DFT results

crystal & symmetry & case & theory & remark & result & measured \\
\hline
Al5 N1 P4 & Imm2 & +0.8% uniaxial deformation along [010] & DFT (PBE) & - & calculated smallest direct gap 0.593 eV & - \\
Co1 Mn1 Ni1 Pd1 & Pmm2 & - & DFT (PBE) & - & density of states within about 0.2 eV of the Fermi level 0.741 states/eV per atom; mean Fermi velocity 3.014 10⁵ m/s; spin polarisation near the Fermi level -55.75 %; largest spin moment on one atom 3.382 μB & - \\
hcp Sc & - & at 1.5 gigapascals & r2SCAN meta-GGA & - & density of states within about 0.2 eV of the Fermi level 1.874 states/eV per atom; mean Fermi velocity 2.448 10⁵ m/s & - \\
rutile SnO2 & P42/mnm & +1% biaxial strain in the (110) plane & r2SCAN meta-GGA & - & volume 12 Å³ per atom & unstrained SnO2 (P42/mnm): volume = 11.92 Å³/atom (diffraction) \\
beta-TiPt & - & - & r2SCAN meta-GGA & without LO-TO splitting & highest zone-center phonon 143 cm⁻¹ & - \\
RuNbO4 & Cmmm & +2.4% biaxial strain in the (100) plane, other dimensions held & revPBE & - & magnetic moment 0.1 μB per atom & - \\
K4ZnP2 & R-3m & +3% shear strain between [0001] and [1-100] & SCAN & - & electron effective mass 0.29 electron masses & - \\
Cd1 O3 Zn2 & Cmc21 & biaxial ε_∥ = +3%, (001) plane & PET-OMat-S+D3(BJ) (machine-learned potential) & - & volume 14 Å³ per atom & - \\